| Formula | Symmetry | Method | Average volume per atom [Å³/atom] | experiment |
|---|---|---|---|---|
| KMgAs | P4/nmm | DFT-LDA | 25 | - |
| zircon lutetium orthovanadate | - | r²SCAN | 13 | volume 12.80 Å³/atom (298 K, diffraction) |